DFT results

Crystal  Space group  Theory  Result  observed
Sc₂Mg₈Ag  P4/mmm  DFT-r2SCAN  reflectance at 450 nm 61 %; reflectance at 550 nm 59 %; reflectance at 633 nm 60 %; reflectance at 650 nm 61 %  -
CaIrZnGe₂  I4̄m2  DFT-r2SCAN  magnitude of CQ(Zn) 4.10 MHz; highest-frequency Zn NQR line 1.23 MHz; main component Vzz of the EFG tensor at Ge -5.26 ×10²¹ V/m²; electric field gradient asymmetry η at the germanium nucleus 0.68; magnitude of CQ(Ge) 25.0 MHz; highest-frequency Ge NQR line 4.00 MHz  -
Cs₂SiBr₆  Fm3̄m  DFT-HSE06  computed smallest direct band-gap energy Eg,dir 2.70 eV; computed Eg^SOC 2.61 eV  -
SrPtGe  P6̄m2  DFT-r2SCAN  volume 24.1 Å3/atom  -
Ir₂AgZn₉  P4/mmm  DFT-r2SCAN  reflectance at 450 nm 51 %; reflectance at 550 nm 62 %; reflectance at 633 nm 68 %; reflectance at 650 nm 69 %  -
RbLiZn3O4  Cm  DFT-HSE06  computed smallest direct band-gap energy Eg,dir 3.43 eV; computed Eg^SOC 3.42 eV  -
Ba₂Au₄GeSb₃  P4̄m2  r²SCAN+rVV10  electronic DOS at the Fermi energy 0.31 per eV per atom  -
Y₂S₃  Ia3̄  r²SCAN+rVV10  Pugh ratio (K/G) 2.52; longitudinal sound velocity 5.46 km s⁻¹; sound velocity vT (shear mode) 2.78 km s⁻¹; average acoustic velocity 3.11 km s⁻¹; T_Debye 316 K; minimum lattice thermal conductivity 0.71 W/mK  -
SrCuOSe  P6₃mc  DFT-r2SCAN  reflectance at 450 nm 10 %; reflectance at 550 nm 18 %; reflectance at 633 nm 29 %; reflectance at 650 nm 29 %  -
Rb₂NpF₈  I4/mmm  DFT-r2SCAN  E_form -3.20 eV/atom  -
Li₂PtBr₆  P3̄1m  r²SCAN+rVV10  hole effective mass in the ab plane 2.6 m0; hole effective mass along the c axis 1.4 m0  -
Fr₂USe₄  I4/mmm  r²SCAN+rVV10  E_form -1.33 eV/atom  -
Ti₃Al  Pmmn  DFT-r2SCAN  volume 16.7 Å3/atom  Ti3Al (P63/mmc): volume = 16.72 Å³/atom (300 K, diffraction)
Sr3Zn3In  Cmcm  DFT-r2SCAN  E_form -0.32 eV/atom  -
YSc4In15  P4/mmm  DFT-r2SCAN  volume 23.1 Å3/atom  -
Zr₃Ni₂  P4/mbm  DFT-r2SCAN  main component Vzz of the EFG tensor at Ni 4.03 ×10²¹ V/m²; electric field gradient asymmetry η at the nickel nucleus 0.87; magnitude of CQ(Ni) 15.8 MHz; highest-frequency Ni NQR line 8.83 MHz  -
ScAg₂  Cmcm  DFT-r2SCAN  imaginary part of the interband dielectric function at 0.5 eV 71; imaginary part of the interband dielectric function at 0.75 eV 38; imaginary part of the interband dielectric function at 1 eV 19; imaginary part of the interband dielectric function at 1.25 eV 19; imaginary part of the interband dielectric function at 1.5 eV 15; imaginary part of the interband dielectric function at 2 eV 9.8  -
Sr₂RhZn  Amm2  DFT-r2SCAN  imaginary part of the interband dielectric function at 3 eV 8.7; imaginary part of the interband dielectric function at 5 eV 2.5  -
Cs₄HClF₂  P2/m  r²SCAN+rVV10 shifted to the HSE06 gap  index of refraction for b-polarized light (589 nm) 1.62; index of refraction along a at a wavelength of 589 nm 1.62; refractive index n for 589 nm light polarised normal to (001) 1.63  -
Hf₄C₃N  Pm3̄m  DFT-r2SCAN  electronic DOS at the Fermi energy 0.16 per eV per atom  -
CH₄NaO₇P₂Sm  P2₁/c  r²SCAN+rVV10  Pugh ratio (K/G) 1.65; longitudinal sound velocity 5.60 km s⁻¹; sound velocity vT (shear mode) 3.25 km s⁻¹; average acoustic velocity 3.60 km s⁻¹; T_Debye 493 K; minimum lattice thermal conductivity 1.4 W/mK  -
PbFeIn₂O₆  R3  r²SCAN+U  Pb 6s electron count per atom (filled states) 1.4; normalized first moment of the occupied Pb 6s projected density of states about EF -6.78 eV; Pb 6p electron count per atom (filled states) 0.9; normalized first moment of the occupied Pb 6p projected density of states about EF -4.34 eV; Fe 3d electron count per atom (filled states) 5.6; normalized first moment of the occupied Fe 3d projected density of states about EF -6.49 eV  -
K8CaTe6  I-42m  r²SCAN+rVV10  Drude plasma frequency 2.11 eV; rms band velocity at the Fermi level 3.66 ×10⁵ m/s; electrical resistivity times electron MFP 119 ×10⁻¹⁶ Ω m²; minimum plasma energy ħω_p 0.25 eV; maximum plasma energy ħω_p 3.65 eV; ρλ product along the best axis 48.5 ×10⁻¹⁶ Ω m²  -
BaAuGa₂Ge  P4mm  DFT-r2SCAN  volume 22.7 Å3/atom  -
TiTa₃Ru₄  Pmmm  DFT-r2SCAN  bulk resistivity times mean free path along the axis where the product is largest 13.9 ×10⁻¹⁶ Ω m²; charge-current spin polarization Pj 10 %  -
ordered Hg₀.₂₅Zn₀.₇₅Se  Pmn2₁  r²SCAN+rVV10  a-axis hole mass mh,a 0.57 m0; b-axis hole effective mass 0.93 m0; hole effective mass along the c axis 1.4 m0  -
MgZnMn₄S₈  I4̄m2  DFT-r2SCAN  Zn 3d PDOS at EF (states/eV/Zn atom) 0.008; Mn 3d PDOS at EF (states/eV/Mn atom) 0.36; S 3p PDOS at EF (states/eV/S atom) 0.28  -
Mg₂Pt₉Au  P4/mmm  DFT-r2SCAN  electronic DOS at the Fermi energy 0.86 per eV per atom  -
Ra₃MnPaS₆  R3̄c  r²SCAN+rVV10  NN Mn–S separation 2.61 angstrom; NN Pa–S separation 2.75 angstrom; NN Ra–S separation 3.24 angstrom  -
NiV(PO₄)₂  P2₁/m  r²SCAN+U  NN P–O separation 1.48 angstrom; NN V–O separation 1.80 angstrom; NN Ni–O separation 1.96 angstrom  -
Tl₂PdSe₂  Pbam  r²SCAN+rVV10  onset of interband transitions 0.66 eV; fraction of incident sunlight absorbed by an opaque specimen 54 %; T_vis of a 10 nm film 34 %; width of the photon-energy range with hyperbolic dispersion 0.00 eV; average imaginary part of the interband relative permittivity (800–2500 nm) 12  -
YTh₂P₃  Immm  DFT-r2SCAN  bulk resistivity times mean free path along the axis where the product is largest 15.5 ×10⁻¹⁶ Ω m²  -